Relaxed structures from a DFT study of interstitial P in InAs (F-43m)

They can include metastable forms and reference structures, such as a clean host or a free molecule. Learned potentials proposed many of the starting structures, and made any amorphous part.

A periodic cell (As27In27P, atomic moments summing to 0.5 μB), relaxed in r2SCAN+rVV10 with forces of up to 0.21 eV/Å left:
55
Lattice="9.1235 0 -9.1235 0 9.1235 -9.1235 9.1235 9.1235 0" pbc="T T T"
As 10.104 10.33 -16.563
As 13.763 13.715 -16.504
As 16.523 16.457 -16.533
In 12.1 9.178 -15.275
In 9.109 5.968 -15.057
In 12.169 15.284 -15.099
In 15.143 18.205 -15.118
In 15.338 12.175 -15.046
As 7.701 10.623 -13.803
As 10.642 7.63 -13.72
As 13.632 10.652 -13.72
As 10.625 13.688 -13.689
As 13.668 16.744 -13.508
As 16.878 13.542 -13.408
In 9.15 9.144 -12.168
In 15.114 9.099 -12.198
In 12.143 12.162 -12.158
In 6.131 6.038 -12.12
In 3.012 9.178 -11.948
In 9.315 2.858 -11.749
As 4.83 10.727 -10.809
As 10.791 4.722 -10.606
As 7.638 7.627 -10.646
As 13.655 7.592 -10.612
As 16.566 10.537 -10.565
As 10.641 10.651 -10.617
As 7.596 13.672 -10.63
As 13.641 13.69 -10.628
As 10.537 16.679 -10.578
In 3.545 12.456 -9.285
In 9.188 6.169 -9.118
In 17.841 8.78 -9.068
In 12.154 9.134 -9.084
In 6.145 9.188 -9.146
In 15.11 12.14 -9.091
In 9.127 12.177 -9.087
In 12.109 15.19 -9.097
As 7.536 4.654 -7.715
As 4.509 7.702 -7.697
As 10.654 7.642 -7.521
As 13.654 10.624 -7.524
As 7.631 10.657 -7.546
As 10.639 13.666 -7.537
In 6.037 6.189 -6.174
In 9.032 3.22 -6.143
In 3.031 3.035 -6.002
In 9.137 9.162 -5.989
As 4.614 4.609 -4.617
As 7.569 7.6 -4.561
As 10.67 10.635 -4.445
In 6.262 3.083 -3.229
In 3.077 6.157 -3.138
In 9.091 6.067 -3.043
P 1.815 1.642 -0.385
In 5.996 6 -0.004

A periodic cell (As64In64P, atomic moments summing to 0.5 μB), relaxed in r2SCAN+rVV10:
129
Lattice="-12.1647 0 12.1647 0 12.1647 12.1647 -12.1647 12.1647 0" pbc="T T T"
In -6.083 3.029 3.066
In -0.076 3.063 3.074
In -9.121 6.061 3.059
In -9.096 12.094 3.061
As -4.522 4.568 4.523
As -7.582 7.622 4.519
As -10.651 10.606 4.57
As -13.708 13.65 4.567
In -6.043 6.107 6.019
In -9.109 9.12 6.05
In -9.105 3.039 6.119
In -3.023 3.037 6.05
In -12.165 12.143 6.08
As -10.665 7.645 7.535
As -16.662 13.654 7.536
As -7.549 4.6 7.554
As -4.541 7.604 7.582
As -13.682 10.625 7.598
As -7.598 10.639 7.579
As -10.636 13.671 7.586
As -13.662 16.712 7.572
In -5.937 3.087 8.987
In -9.069 6.204 8.988
In -15.178 6.051 9.135
In -3.001 6.083 9.086
In -18.233 9.114 9.135
In -12.154 9.121 9.122
In -6.062 9.135 9.095
In -15.186 12.158 9.117
In -9.111 12.156 9.111
In -3.078 12.156 9.09
In -12.148 15.2 9.108
In -6.082 15.192 9.131
In -9.121 18.234 9.125
In -12.041 2.968 9.322
In -21.314 12.24 9.277
As -19.567 13.776 10.531
As -10.52 4.736 10.562
As -13.667 7.598 10.644
As -7.572 7.623 10.621
As -16.7 10.639 10.642
As -10.63 10.641 10.637
As -4.563 10.632 10.64
As -13.662 13.678 10.633
As -16.676 16.738 10.618
As -10.636 16.712 10.647
As -13.669 19.746 10.63
As -7.599 13.669 10.65
P -10.418 1.715 11.98
In -8.693 3.42 11.991
In -12.101 6.107 12.143
In -6.028 6.109 12.123
In -3.131 9.001 12.123
In -0.325 11.823 12.134
In -18.205 12.204 12.132
In -15.172 15.209 12.15
In -15.178 9.126 12.16
In -9.095 9.13 12.153
In -6.078 12.147 12.172
In -12.146 12.161 12.167
In -9.116 15.193 12.172
In -3.067 15.176 12.176
In -12.161 18.23 12.168
In -6.087 18.23 12.169
In -9.136 21.256 12.166
As -13.657 4.562 13.621
As -19.757 10.666 13.62
As -16.716 7.603 13.659
As -10.625 7.635 13.691
As -13.663 10.645 13.693
As -7.598 10.64 13.702
As -16.677 13.682 13.682
As -10.633 13.677 13.697
As -4.574 13.666 13.71
As -13.668 16.712 13.699
As -7.599 16.71 13.7
As -16.749 19.721 13.717
As -10.639 19.739 13.7
As -19.609 16.854 13.811
As -13.887 22.578 13.783
As -23.309 13.197 13.998
In -15.173 6.086 15.154
In -9.127 6.133 15.231
In -18.236 9.145 15.155
In -12.138 9.147 15.23
In -15.17 12.169 15.223
In -9.115 12.166 15.229
In -18.165 15.178 15.236
In -12.147 15.194 15.229
In -15.197 18.219 15.223
In -12.167 21.22 15.242
In -18.255 21.273 15.221
In -15.256 24.293 15.241
As -13.673 7.6 16.705
As -16.719 10.643 16.705
As -19.771 13.687 16.69
As -22.793 16.705 16.69
As -10.623 10.653 16.767
As -13.664 13.686 16.761
As -7.596 13.676 16.759
As -16.686 16.709 16.78
As -10.634 16.711 16.757
As -13.682 19.707 16.773
As -19.76 19.777 16.774
As -16.761 22.778 16.775
In -12.152 6.066 18.207
In -15.194 9.125 18.227
In -18.256 12.159 18.213
In -21.284 15.195 18.235
In -12.147 12.171 18.291
In -15.157 15.21 18.314
In -18.237 18.233 18.267
In -12.187 18.174 18.304
In -21.258 21.315 18.3
In -15.209 21.255 18.259
In -18.284 24.291 18.297
As -16.751 13.679 19.744
As -22.795 19.732 19.738
As -13.684 10.631 19.77
As -10.618 13.684 19.818
As -19.769 16.707 19.769
As -16.714 19.74 19.797
As -13.611 16.639 19.896
As -19.802 22.837 19.875
In -24.313 21.242 21.249
As -13.749 13.619 22.833
As -16.728 16.713 22.817
As -19.763 19.753 22.812
As -22.851 22.742 22.821
